1. tetragonal Sr2SnO4 [#138]: r2SCAN meta-GGA bulk modulus 123 GPa [expt.: Sr2SnO4 (I4/mmm): bulk modulus = 122 GPa (powder, synchrotron XRD in a diamond anvil cell)]
2. monoclinic BaPd2SnSb [#11], (11-1) surface: r2SCAN meta-GGA work function 3.81 eV
3. La2Ga6Al [P-3m1], interstitial Cl: r2SCAN meta-GGA volume that one added Cl atom takes up 38.7 Å³, change of the cell's net moment with one Cl atom added 0.00 μB
4. HfAuGa [P-6m2], (11-20) surface, slab: large: r2SCAN meta-GGA adsorption energy of F by r2SCAN -2.252 eV
5. orthorhombic HfZnAl [#65]: r2SCAN meta-GGA density 8.75 g/cm³, energy above competing phases 65 meV/atom, cohesive energy 4.18 eV/atom, states at Fermi level 0.37 per eV per atom
6. Lu2Hf2O7 [C2/m]: r2SCAN meta-GGA electronic permittivity by r2SCAN 3.49
7. monoclinic CuFeO3 [#12]: r2SCAN+U (remark: the magnetic order is undecided) net moment 0.00 μB per atom
8. monoclinic Ga3AlN4 [#6], tin at the gallium position (SnGa): a hydrogen-like model (on r2SCAN's band mass) (remark: a hydrogen-like estimate) defect's donor level by HSE06, below the conduction-band bottom 0.04 eV, defect's deepest level by HSE06, from the nearer band edge 0.04 eV
9. antiperovskite Co3InN: r2SCAN meta-GGA volume 11.2 Å³ per atom
10. Hf5BSb3 [P63/mcm], (21-30) surface: r2SCAN meta-GGA work function 4.16 eV
11. tetragonal HfPt6Pb [#123]: r2SCAN meta-GGA energy of formation -0.66 eV per atom
12. cubic Gd2Ru2O7 [#227], boron interstitial (B_i): r2SCAN meta-GGA binding energy of one added B atom 0.31 eV, volume that one added B atom takes up 15.8 Å³, change of the cell's net moment with one B atom added 0.99 μB